Simulation summary

## Fe-Pt-Pd-Ni compound FePtPdNi [Pmmm, No. 47], -4.5% biaxial strain in the (010) plane
LDA (VWN) results
net moment: 1.09 μB/atom

## Au-Pd-Sn compound Au5Pd3Sn8 [P-3m1, No. 164], -0.75% biaxial strain in the (0001) plane
PBEsol results
density of states within about 0.4 eV of the Fermi level: 0.365 states/eV per atom
energy relative to the unstrained cell: 1.038 meV/atom
mean in-plane stress, positive in tension: -1.063 GPa

## wurtzite GaP, +3% biaxial strain in the (0001) plane
PBE results
remark: doubtful
static permittivity: 13.4
observed: unstrained GaP (zincblende, F-43m): static permittivity 11.1 (300 K)

## IrPb [R-3m]
PBEsol results
lowest optical phonon at the zone centre (negative if imaginary): 90.74 cm⁻¹

## tin selenide SnSe [Pm-3m, No. 221]
r²SCAN results
energy of formation: -0.11 eV/atom
observed: SnSe (Pnma): formation enthalpy -89.96 kJ/mol

## tungsten molybdenum nitride WMoN2 [Pmm2, No. 25], +3% biaxial strain in the (001) plane
PBE results
remark: without LO-TO splitting
top optical phonon: 558 cm-1

## GaAlNAs [P3m1, No. 156], +1.5% uniaxial strain along [0001]
PBEsol results
density of states within about 0.2 eV of the Fermi level: 0.113 states/eV per atom

## BiSbS3, free-standing 2D crystal, +1.5% biaxial strain in its plane
PBEsol+D3(BJ) results
mean electron mass: 0.15 m_e

## zinc-blende ZnSe [F-43m, No. 216]
PBEsol+D3(BJ) results
energy relative to the wurtzite structure: -4.90 meV/atom

## SrAl2ZrO6 [I-42m]
PBE results
hole mass (harmonic mean over directions): 0.997 m_e

## perovskite NaSbO3, started as Pna21
HSE03 results
calculated smallest direct gap: 2.726 eV
observed: NaSbO3 (ilmenite, R-3): band gap 3.6 eV

## BaPbHf2O6 [Pmm2]
r2SCAN+rVV10 results
remark: doubtful: it includes the strain energy of another functional's geometry
energy of formation: -3.37 eV/atom